rhombohedral MgMn4O8 in R-3m was studied in DFT-PBEsol, where its crystallographic density D_x equals 4.608 g/cm^3, its average nearest-neighbor distance equals 1.923 angstrom, its unit-cell edge length a equals 5.593 angstrom, its unit-cell parameter c equals 14.85 angstrom and its average nearest-neighbor distance at the 6-coordinate Mg site equals 2.126 angstrom.
tetragonal Ga2InN3 in I-4m2 ((001) biaxial strain, ε = +2%) was studied in GFN1-xTB (tight binding), where its total energy per atom referenced to zero strain equals 4.263 meV/atom and its mean in-plane stress σ_∥ (positive = tensile) equals 2.359 GPa.
Within DFT-PBEsol, tetragonal NiAl3 (nickel trialuminide) in I4/mmm is found to have a crystallographic density D_x of 4.172 g/cm^3, an average nearest-neighbor distance of 2.692 angstrom, a unit-cell edge length a of 3.807 angstrom, a unit-cell parameter c of 7.670 angstrom and an average nearest-neighbor distance at the 12-coordinate Ni site of 2.699 angstrom. In the lab, NiAl3 (Pnma) shows a density of 3.957 g/cm³ (X-ray).
trigonal C2HfSiTa2 in P3m1 (under +1.5% shear between [0001] and [1-100]) was studied in DFT-PBE, where its average nearest-neighbor distance equals 2.293 angstrom, its shortest Si nearest-neighbour distance equals 2.689 angstrom and its largest Si–ligand distance in the first coordination shell equals 2.872 angstrom.
A sheet of SnO (+1% uniaxial strain in its plane, at right angles to a shortest lattice vector) was studied in rSCAN (remark: doubtful: it relaxed to a cell whose proportions differ from the given one's by over 8%), where its directionally averaged hole effective mass (harmonic mean) equals 1.107 m₀, its total energy per atom referenced to zero strain equals 0.084 meV/atom and its in-plane uniaxial stress (+ tensile, − compressive) equals 0.058 N/m.
monoclinic CuFeO7P2 in C2 was studied in DFT-PBEsol, where its crystallographic density D_x equals 4.098 g/cm^3, its average nearest-neighbor distance equals 1.621 angstrom, its unit-cell edge length a equals 6.579 angstrom, its length of lattice vector b equals 8.209 angstrom, its unit-cell parameter c equals 4.544 angstrom and its lattice angle β of the conventional cell equals 104.3 °.
orthorhombic Ge2S8SiZr in Immm was studied in DFT-PBE, where its volume equals 20.5 Å3/atom.
Within DFT (LDA), K2PbSnCl6 in P4/mmm is found to have a CBM effective mass of 0.22 m₀.
Within DFT-PBE, rocksalt lutetium monoselenide in Fm-3m is found to have a volume of 22.3 Å3/atom. In experiments on it, the volume is 21.67 Å³/atom (diffraction).
Within r2SCAN0, cubic Se4Tl3V in I-43m is found to have a calculated minimum direct band gap of 3.109 eV.
monoclinic Ni6Pt in C2/m (in the ferromagnetic phase) was studied in DFT (LDA), where its volume equals 10.9 Å3/atom.
Within DFT-PBEsol, tetragonal AlInN4Sc2 in P-4m2 ((001) biaxial strain, ε = -0.75%) is found to have a CBM effective mass of 0.31 m₀.